Within r2SCAN meta-GGA, a film, in (110) orientation, of Fe3Al (t ≈ 8 Å, outermost Fe atoms replaced with Li) is found to have a net moment of 1.00 μB per atom.

Within DFT (PBEsol), the (100) surface of BVS4 (I-4) (5.1 Å film) is found to have an ionization potential of 5.88 eV.

A neutral Cu vacancy defect in ZrCuSiAs (P4/nmm, No. 129) (supercell size: 32 atoms, reference: pure elements) was studied in DFT (PBE) (remark: doubtful: it includes the strain energy of another functional's geometry), where its defect formation energy equals -0.11 eV.

Within DFT (PBEsol), the (110) surface plane of RuNiGaAl (P4mm, No. 99) (film 6.3 angstroms in thickness) is found to have a surface energy of 1.91 J/m².

orthorhombic CaZrO3 (Pnma, No. 62) was studied in DFT-LDA (remark: doubtful: it includes the strain energy of another functional's geometry), where its energy of formation equals -3.80 eV per atom. Measurements on it find a formation enthalpy of -1776 kJ/mol (powder, 298.15 K, hydrofluoric acid solution calorimetry).

Within PBE+D3(BJ), a sheet of NbSn2Se6 (C2/m) (1 layer) is found to have a density of states within about 0.2 eV of the Fermi level of 0.230 states/eV per atom.

Within r2SCAN meta-GGA, Sn3S2Se4 (Cm, No. 8) (remark: doubtful: it includes the strain energy of another functional's geometry) is found to have an energy of formation of -0.44 eV per atom.

Within DFT (PBEsol), Sr3CaPd4In2 (P1, No. 1) is found to have a density of states within about 0.4 eV of the Fermi level of 0.463 states/eV per atom and an energy of mixing from Sr2Pd2In and Ca2Pd2In in the C2/c structure of 5.329 meV/atom.

Within DFT (PBE), the (11-20) surface of ferroelectric LiTaO3 (R3c) (7.7 Å film) is found to have an electron affinity of 3.95 eV.

CaCo2P2 (I4/mmm, No. 139) was studied in r2SCAN meta-GGA, where its density of states within about 0.4 eV of the Fermi level equals 0.433 states/eV per atom, its spin polarisation near the Fermi level equals 18.34 % and its largest spin moment on one atom equals 0.758 μB. In the lab, it shows an ordered moment of 0.32 μB (collapsed tetragonal, powder, for Co, neutron diffraction).

Within DFT-LDA, a neutral Se vacancy defect (site 3 of 3) in HfSeTe (P3m1, No. 156) (simulation box of 36 atoms) is found to have a density of states within about 0.4 eV of the Fermi level of 0.349 states/eV per atom.

Within DFT (PBE), substitutional Ta on the Nb site in HfNbGa4 (Pmmm, No. 47) (1 of 6 replaced) is found to have a density of states within about 0.4 eV of the Fermi level of 0.463 states/eV per atom.

Within DFT-LDA, Ga substituting for Zn (site 2 of 2) in MgZn3O4 (Amm2) (1 in 12) is found to have a theoretical widest gap near the Fermi level of 1.129 eV and a theoretical gap between filled and empty levels of 0.000 eV. Experiment gives MgZn3O4 (alloy, P63mc) a band gap of 3.83 eV (film, optical absorption).

Within PBE+D3(BJ), a freestanding sheet of In4Te2SeS (Pm, No. 6) (1-layer-thick film) is found to have an ionization potential of 5.67 eV.

A neutral Mg vacancy defect in LiMgH3 (R3c, No. 161) (supercell size: 70 atoms, reference: pure elements) was studied in PET-OMat-S (machine-learned potential), where its defect formation energy equals 4.06 eV.

Substitutional Na on the Zr site in HfZr3 (P63/mmc, No. 194) (dopant: Na, 5.56%) was studied in DFT (PBEsol), where its density of states within about 0.4 eV of the Fermi level equals 1.020 states/eV per atom.

Within PBE+U, NiBi2TiS6 (R3, No. 146) (remark: not the ground state) is found to have a largest spin moment on one atom of 1.565 μB.

Within HSE06@PBE, the (100) surface plane of stishovite (SiO2) (film 18.9 angstroms in thickness) is found to have a theoretical band gap of 6.67 eV. When bulk SiO2 (P42/mnm) is measured, the optical gap is 8.75 eV (single crystal, 290 K, optical absorption threshold).

Substitutional Sc on the Mo site in TiMoSe4 (P-6m2, No. 187) (1 of 4 replaced) was studied in GFN1-xTB (tight binding) (remark: doubtful: it relaxed to a cell whose proportions differ from the given one's by over 8%), where its density of states within about 0.4 eV of the Fermi level equals 0.965 states/eV per atom.

Within revPBE, Y4Sc4Si4O19F (P1, No. 1) is found to have a largest spin moment on one atom of 0.317 μB.

AlIn2GaN4 (Pm, No. 6) was studied in GFN1-xTB (tight binding), where its bulk modulus equals 85 GPa.

The (111) surface plane of bcc Ta (film 7.6 angstroms in thickness) was studied in spline MEAM (force field), where its surface energy equals 3.50 J/m². In the lab, Ta (bcc, Im-3m) shows a mean surface energy of 2.8 J/m².

Substitutional Zr on the Ta site in LuTaO4 (P2/c, No. 13) (1 of 4 replaced) was studied in DFT (PBE), where its net spin moment of the cell equals 0.996 μB and its largest spin moment on one atom equals 0.124 μB.

Within DFT (PBE), the (10-10) surface plane of wurtzite GaN (film 11.0 angstroms in thickness) is found to have an electron affinity of 4.00 eV. When the (10-10) surface of GaN (P63mc) is measured, the electron affinity is 4.06 eV ((10-10) face, scanning tunnelling spectroscopy in vacuum).